Computed values

Formula & Symmetry & expt. & Theory & Magnetic moment [μB/atom] \\
\hline
Lu1 O4 S5 U4 & I4/mmm & - & r2SCAN & 0.63 \\
Co5 Mn1 Pt6 & P2/m & - & r2SCAN & 1.38 \\
CsMnF$_4$·2H$_2$O & C2/c & - & r²SCAN+U & 0.33 \\
Np2 S6 Tl3 Zr1 & C2/m & - & r²SCAN+rVV10 & 0.75 \\
As1 O5 Pd1 Sr1 & C2/c & - & r2SCAN & 0.00 \\
Cu3 F12 Mg1 Rb2 & R$\bar{3}$m & - & r2SCAN & 0.09 \\
O24 Pd5 Sr15 & C2 & - & r2SCAN & 0.00 \\
In4 Ni15 Si1 & P4/mmm & - & r2SCAN & 0.19 \\
C4 Cd3 O12 Tl1 & R32 & - & r2SCAN & 0.00 \\
Na3 O4 Rh1 & P2/c & - & r2SCAN & 0.00 \\
Eu6UO12 & R-3 & - & r2SCAN & 1.89 \\
Ca1 K1 O8 Ru2 & P$\bar{3}$m1 & - & r2SCAN & 0.25 \\
Ag2 Cs2 Pu1 Te4 & C2/m & - & r²SCAN+rVV10 & 0.00 \\
F6 Pd1 Tl1 & P$\bar{1}$ & - & r2SCAN & 0.00 \\
Cu1 Ni14 V1 & P4/mmm & - & r2SCAN & 0.46 \\
Co1 Hf2 Ni6 & C2/m & - & r2SCAN & 0.26 \\
Mn6 Sn6 Ti1 & P6/mmm & - & r2SCAN & 0.00 \\
Co2MoAl & P4/mmm & - & r2SCAN & 0.00 \\
Bi1 Mg14 Mn1 & Amm2 & - & r2SCAN & 0.00 \\
Co1 O8 Re2 & P$\bar{3}$m1 & saturation moment per atom = 0.1818 μB (powder, 2 K, VSM M-H curve to 9 T) & r²SCAN+U+rVV10 & 0.27 \\
CuAsF5 & C2/c & - & r²SCAN+U+rVV10 & 0.00 \\
Rb2Ni(SeO4)2·6H2O & P21/c & - & r²SCAN+U & 0.06 \\
Rb1 Se8 Tl2 U3 & Cm & - & r²SCAN+rVV10 & 0.36 \\
Cr3 Cu2 Hf1 Se8 & R$\bar{3}$m & - & r2SCAN & 0.60 \\